First-principles data

HSE06 run on ytterbium oxysulfide [P-3m1] finished: calculated band gap = 3.11 eV
r2SCAN+U run on SrCrF5 [C2/c] finished: calculated band gap = 3.27 eV
HSE06 run on Cs2RbRhO2 [Pnnm] finished: calculated band gap = 2.64 eV
r2SCAN run on Cs2TlRuOF5 [I4mm] finished: calculated band gap = 1.57 eV
GW (G₀W₀@r2SCAN) run on perovskite BiRhO3 finished: calculated band gap = 1.22 eV; vs expt.: band gap = 1.3 eV (powder, diffuse reflectance)
HSE06 run on post-aragonite strontium carbonate [Pmmn] finished: calculated band gap = 6.60 eV
HSE06 run on C5H16Cl2MgO9P2 [P-1] finished: calculated band gap = 6.26 eV
HSE06 run on Rb3KS2 [P-4m2] finished: calculated band gap = 2.98 eV